Simulation summary

[LC-ωPBE] rutile titanium dioxide in P42/mnm, no. 136, strained +5.4% in shear between [110] and [001]: calculated bandgap = 8.73 eV; vs lab value: unstrained TiO2 (rutile, P42/mnm): band gap 3.03 eV
[WC] Mg2TeSe in P4/nmm, 4 + 4 superlattice: calculated bandgap = 0.71 eV
[HSE] ZrReSeTe3 in P3m1, no. 156: calculated bandgap = 0.00 eV
[HISS] TiNbMg in Imm2: calculated bandgap = 0.00 eV
[HSEsol] Al2BiSbTe4 in P2/m, no. 10: calculated bandgap = 0.00 eV
[HSE] CaAg2GeS4 in I222: calculated bandgap = 1.27 eV
[HSE] LaBrI2 in P21/m: calculated bandgap = 3.44 eV
[HSE] ordered Hf0.5Ti0.5Zn2 in Pmmm, no. 47: calculated bandgap = 0.00 eV
[optB86b-vdW] GaAl3As2PSb in Pm, no. 6, ε_biax = +1% in the (001) plane, all other strains zero: calculated bandgap = 0.15 eV
[GGA-PBEsol] Ba2Sr2Cd4Si3Ge in I4mm, no. 107, at the lattice parameters of Ba2Sr2Mg4Si3Ge: calculated bandgap = 0.00 eV
[HSE06+D3] Al2S2IBr in Cm, no. 8, strained +1.2% in shear between [010] and [100]: calculated bandgap = 2.84 eV
[DFT-LDA] Bi2O2Te in Fmmm: calculated bandgap = 0.00 eV
[HSE] In2AlSb3 in Cm, no. 8: calculated bandgap = 0.00 eV
[HSE] Ba2SrWO6 in R-3, no. 148: calculated bandgap = 4.42 eV
[HSEsol] HfAu2Al in P63/mmc: calculated bandgap = 0.00 eV
[evGW0@r²SCAN] Al2CTe in I-42d: calculated bandgap = 1.46 eV
[TASK] SrO4I2 in Ccce, no. 68: calculated bandgap = 1.68 eV
[MN15] Ag4PbSiS6 in Cm: calculated bandgap = 2.26 eV
[HSE] GaAlTe2Se in Cc, no. 9: calculated bandgap = 2.35 eV
[GGA-PBEsol] Na3AlP2 in Ibam, no. 72: calculated bandgap = 1.40 eV
[DFT-LDA] Ga2AlP2Bi in I-4m2, no. 119, at the lattice parameters of Ga2AlP2Sb: calculated bandgap = 0.00 eV
[HSE] Mg2SnSiN4 in I-42m, no. 121, external pressure of 5 GPa: calculated bandgap = 2.89 eV
[DFT-LDA] PdIn2F6 in Fm-3m, no. 225: calculated bandgap = 0.30 eV
[rev-vdW-DF2] iridium disulfide in P42/mnm, no. 136: calculated bandgap = 0.00 eV; vs lab value: IrS2 (Pnma): optical gap 0.9 eV (298 K)